{"formula": "Co4PdFe", "sg": "Cm, monoclinic", "xc": "MACE-MPA-0 (machine-learned potential)", "volume [Å³ per atom]": 12.0}
{"formula": "MoN (molybdenum mononitride)", "sg": "P63/mmc, hexagonal", "xc": "r2SCAN+SOC", "volume [Å³ per atom]": 10.0, "lab value": "MoN (P63mc): volume 10.01 Å³/atom (diffraction)"}
{"formula": "Fe3Ir", "sg": "P4/mmm", "xc": "DFT-PBEsol", "volume [Å³ per atom]": 12.3}
{"formula": "Ag2CO3 (silver carbonate)", "sg": "P21/m, monoclinic", "case": "uniaxially strained by +1.5% along [100]", "xc": "PET-MAD-S 1.6 (machine-learned potential)", "volume [Å³ per atom]": 12.6, "lab value": "unstrained Ag2CO3 (P21/m): volume 12.57 Å³/atom (diffraction)"}
{"formula": "Mn2Ni4PtPd", "sg": "Pmmm, orthorhombic", "xc": "DFT-PBEsol", "volume [Å³ per atom]": 12.1}
{"formula": "Sc2Co2Al", "sg": "Immm, orthorhombic", "xc": "PET-OMat-S (machine-learned potential)", "volume [Å³ per atom]": 16.0}
{"formula": "Sc2S3 (scandium(III) sulfide)", "sg": "Fddd, orthorhombic", "xc": "hybrid DFT (HSE06)", "volume [Å³ per atom]": 21.3}
{"formula": "Sc4RuPd2Zn", "sg": "R-3m, rhombohedral", "xc": "DFT-PBEsol", "volume [Å³ per atom]": 17.2}
{"formula": "GaAl3AsSb3", "sg": "P3m1, trigonal", "xc": "DFT-PBEsol", "volume [Å³ per atom]": 27.7}
{"formula": "Nb8Ru", "sg": "I4/mmm, tetragonal", "xc": "GFN1-xTB (tight binding)", "volume [Å³ per atom]": 18.3}
{"formula": "Hf4C2TeSe", "sg": "P-6m2, hexagonal", "xc": "DFT-PBEsol", "volume [Å³ per atom]": 16.2}
{"formula": "CV2", "sg": "P-3m1, trigonal", "case": "+1% biaxial strain parallel to (11-20)", "xc": "hybrid DFT (HSE06)", "volume [Å³ per atom]": 10.6, "lab value": "unstrained CV2 (Pbcn): volume 10.99 Å³/atom (diffraction)"}
{"formula": "ordered InP0.5As0.5", "sg": "P4/mmm, tetragonal", "xc": "DFT (r2SCAN)", "volume [Å³ per atom]": 21.9}
{"formula": "In5GaSb5As", "sg": "P3m1, trigonal", "xc": "PET-OMAD-S (machine-learned potential)", "volume [Å³ per atom]": 32.5}
{"formula": "SnSc4Te7", "sg": "P-3m1, trigonal", "xc": "r2SCAN+rVV10", "volume [Å³ per atom]": 30.6}
{"formula": "wurtzite zinc polonide", "xc": "r2SCAN+SOC", "volume [Å³ per atom]": 32.1, "lab value": "ZnPo (F-43m): volume 31.39 Å³/atom (diffraction)"}